Calculated properties

With rev-vdW-DF2, we obtain for rhombohedral P (-3% biaxial strain in the (0001) plane) a volume of 16 Å3/atom. As measured, unstrained P (Cmce) has a volume of 19.03 Å³/atom (293 K, diffraction).
Calculations on C18H16N4O2 (P-1) with HSE06+D3(BJ) yield a volume of 9 Å3/atom. As measured, C18H16N4O2 (P-1) has a volume of 9.43 Å³/atom (293 K, diffraction).
Calculations on AlW5 (C2/m) with r2SCAN+D3(BJ)+SOC yield a volume of 16 Å3/atom.
With HSE06 hybrid DFT, we obtain for monoclinic intermetallic V$_2$Mo$_5$ (C2/m, No. 12) a volume of 15 Å3/atom.
Calculations on monoclinic iridium indium sulfide (IrInS$_4$) (P2/m, No. 10) with PBE0 yield a volume of 19 Å3/atom.
With DFT-LDA, we obtain for MoSnS4 (Pmmn) a volume of 19 Å3/atom.
Calculations on rhombohedral indium gallium aluminum phosphide (In$_3$GaAl$_3$P$_7$) (R3m, No. 160) (-2% biaxial strain in the (0001) plane) with HSE06 hybrid DFT yield a volume of 22 Å3/atom.
With r2SCAN meta-GGA, we obtain for tetragonal tungsten phosphide (WP) (I4$_1$/amd, No. 141) a volume of 15 Å3/atom. As measured, WP (Pnma) has a volume of 14.39 Å³/atom (diffraction).
With PET-MAD-S 1.6 (machine-learned potential), we obtain for rhombohedral lead mercury telluride (Pb$_3$Hg$_2$Te$_5$) (R-3m, No. 166) a volume of 32 Å3/atom.
With r2SCAN+D3(BJ), we obtain for trigonal TaW$_3$S$_7$Se (P3m1, No. 156) a volume of 19 Å3/atom.
With MS2, we obtain for rhombohedral PbGe$_3$Te$_4$ (R3m, No. 160) (at 3 GPa) a volume of 27 Å3/atom.
With DFT (PBEsol), we obtain for monoclinic Ag$_2$ZnSiSSe$_3$ (Cc, No. 9) a volume of 23 Å3/atom.
Calculations on orthorhombic Mg$_3$ZnSe$_2$Te$_2$ (Pmm2, No. 25) with r2SCAN+SOC yield a volume of 29 Å3/atom.
With MACE-MPA-0 (machine-learned potential), we obtain for tetragonal intermetallic Pd$_7$In (I4/mmm, No. 139) (-3% uniaxial strain along [001]) a volume of 16 Å3/atom.
Calculations on orthorhombic HMnOI (Pmc2$_1$, No. 26) (-1% biaxial strain in the (010) plane) with r2SCAN meta-GGA yield a volume of 17 Å3/atom.
With DFT-LDA, we obtain for monoclinic lithium cadmium nitride (Li$_4$CdN$_2$) (C2/m, No. 12) a volume of 11 Å3/atom.